First-principles data

formula & symmetry & case & functional & remark & result & measured \\
\hline
VPd$_{2}$ & Immm, No. 71 & - & r2SCAN meta-GGA & - & shear modulus G 78 GPa; elastic modulus 203 GPa & - \\
Pd$_{7}$In$_{5}$ & C2/m, No. 12 & - & r2SCAN meta-GGA & - & mass per unit volume 10.75 g/cc; energy relative to competing phases 32 meV atom⁻¹; cohesive energy per atom 3.95 eV per atom; N(E$_{F}$) 0.37 per eV per atom & - \\
ZnIn$_{2}$SiN$_{4}$ & Pc, No. 7 & - & r2SCAN meta-GGA & - & mass per unit volume 6.21 g/cc; energy relative to competing phases 29 meV atom⁻¹; cohesive energy per atom 4.27 eV per atom & - \\
Mn$_{2}$Cu & Fddd, No. 70 & - & r2SCAN meta-GGA & - & calculated E$_{gap}$ 0.00 eV & - \\
TaCoAs2 & Pnma & - & r²SCAN+rVV10 & - & total magnetic moment per atom 0.00 Bohr magnetons per atom & - \\
lanthanum tantalum oxynitride (LaTaON$_{2}$) & Pna2$_{1}$, No. 33 & - & r²SCANh & - & E$_{f}$ -2.26 eV per atom & - \\
hexagonal CsMgCl3 & P63/mmc & - & HSE06 hybrid DFT & - & calculated E$_{gap}$ 6.66 eV & band gap = 8.5 eV \\
VCr$_{3}$Ni$_{3}$ & Amm2, No. 38 & - & r2SCAN meta-GGA & - & E$_{f}$ -0.01 eV per atom & - \\
ThMg$_{2}$CrC$_{2}$N$_{2}$ & P6$_{3}$/mmc, No. 194 & double counting: fixed, bands: r2scan, kelvin: 600 & r²SCAN+DMFT at 600 K with a fixed double counting, paramagnetic & - & DMFT-calculated electronic gap of the paramagnet 0.0 eV; largest long-lived local moment of the paramagnet along a single axis from dynamical mean-field theory 1.05 μ_B; largest DMFT instantaneous local moment m$_{inst}$ along the spin quantisation axis 2.11 μ_B & - \\
Ba$_{2}$PtSiO$_{6}$ & P2$_{1}$/c, No. 14 & - & r2SCAN meta-GGA & - & calculated min. direct gap 2.13 eV & - \\
FeSc$_{4}$SbO$_{10}$ & Pm, No. 6 & - & r²SCAN+U & - & bulk modulus 174 GPa & - \\
Li$_{5}$AlSe$_{4}$ & P$\bar{4}$2m, No. 111 & - & r2SCAN meta-GGA & - & bulk modulus 38 GPa & - \\
HoTi$_{2}$Al & Cmmm, No. 65 & - & r2SCAN meta-GGA & - & volume per atom 20.6 Å^3/atom & - \\
tetradymite (Bi2Te2S) & R-3m & - & rev-vdW-DF2 & - & mass per unit volume 7.36 g/cc; energy relative to competing phases -14 meV atom⁻¹ & density = 7.4 g/cm³ (tetradymite, specific gravity of mineral) \\
Mn$_{3}$Ni$_{24}$Ge$_{4}$Sb & Pm$\bar{3}$m, No. 221 & - & r2SCAN meta-GGA & - & energy relative to competing phases 33 meV atom⁻¹; N(E$_{F}$) 0.61 per eV per atom & - \\
Th$_{4}$ScCoPd$_{14}$ & C2/m, No. 12 & - & r2SCAN meta-GGA & - & mass per unit volume 11.82 g/cc; energy relative to competing phases 42 meV atom⁻¹; cohesive energy per atom 5.35 eV per atom; N(E$_{F}$) 0.17 per eV per atom & - \\
TiFeNiAl & F$\bar{4}$3m, No. 216 & - & r2SCAN meta-GGA & - & site magnetic moment (max.) 1.48 μ_B; saturation magnetic polarisation J$_{s}$ 0.00 T; absolute DOS spin polarization at E$_{F}$ 0.00 %; energy change from FM to the most stable non-FM ordering -20 meV per magnetic atom & - \\
Ni7S16 & R-3 & - & r2SCAN meta-GGA & the magnetic order is undecided & site magnetic moment (max.) 1.21 μ_B; saturation magnetic polarisation J$_{s}$ 0.06 T; absolute DOS spin polarization at E$_{F}$ 61 % & - \\
LiBSe2O8 & P-4 & - & AFQMC on cohesion (against r²SCAN) & - & AFQMC correction to E$_{coh}$ -0.02 eV per atom & - \\
ScRhW$_{3}$O$_{12}$ & R$\bar{3}$, No. 148 & (2$\bar{1}$$\bar{1}$3) surface & r2SCAN meta-GGA & - & surface formation energy 0.67 J m-2 & - \\
MoTcO5 & C2/c & - & r2SCAN meta-GGA & - & mass per unit volume 4.42 g/cc; energy relative to competing phases 74 meV atom⁻¹; cohesive energy per atom 5.55 eV per atom & - \\
Sr$_{2}$AgCdSnBi & P3m1, No. 156 & - & r²SCAN+rVV10 & - & E$_{f}$ -0.67 eV per atom & - \\
PbZrS$_{3}$ & Pnma, No. 62 & - & G₀W₀@r²SCAN (with r²SCAN's spin-orbit coupling added) & - & smallest direct bandgap in single-shot GW (G₀W₀) with spin–orbit effects 2.27 eV; smallest vertical gap minus band gap by single-shot GW including spin-orbit effects 0.00 eV & - \\
CaFe$_{4}$Al$_{6}$Si$_{2}$ & Immm, No. 71 & - & r2SCAN meta-GGA & - & site magnetic moment (max.) 1.94 μ_B; saturation magnetic polarisation J$_{s}$ 0.00 T; absolute DOS spin polarization at E$_{F}$ 0.00 %; energy change from FM to the most stable non-FM ordering -14 meV per magnetic atom & - \\
FeTe2 & C2/m & - & r²SCAN+rVV10 & - & site magnetic moment (max.) 2.44 μ_B; saturation magnetic polarisation J$_{s}$ 0.00 T; absolute DOS spin polarization at E$_{F}$ 0.00 %; energy change from FM to the most stable non-FM ordering -29 meV per magnetic atom & - \\
ScGaO$_{2}$ & P$\bar{3}$, No. 147 & - & r2SCAN meta-GGA & - & E$_{f}$ -2.73 eV per atom & - \\
Sn$_{2}$Sb & R$\bar{3}$m, No. 166 & - & r²SCAN+rVV10 & - & total magnetic moment per atom 0.00 Bohr magnetons per atom & - \\
titanium(IV) oxide (TiO$_{2}$) & Fd$\bar{3}$m, No. 227 & no spin & r²SCAN+U & - & E$_{f}$ -3.15 eV per atom & TiO2 (phase not stated): formation enthalpy = -944.7 kJ/mol (298 K) \\
BeScON & P3m1 & (01-13) surface & r2SCAN meta-GGA & may be polar & surface formation energy 1.73 J m-2 & - \\
Zn2FeTa2O8 & C2/c & - & r²SCAN+U+rVV10 & the magnetic order is undecided & site magnetic moment (max.) 3.44 μ_B; saturation magnetic polarisation J$_{s}$ 0.32 T; energy change from FM to the most stable non-FM ordering -1 meV per magnetic atom & - \\
Lu$_{2}$ZrO$_{5}$ & Cmcm, No. 63 & - & r2SCAN meta-GGA & - & E$_{f}$ -3.79 eV per atom & - \\
Sr3MgO4 & Pnnm & - & r²SCAN+U & - & volume per atom 15.6 Å^3/atom & - \\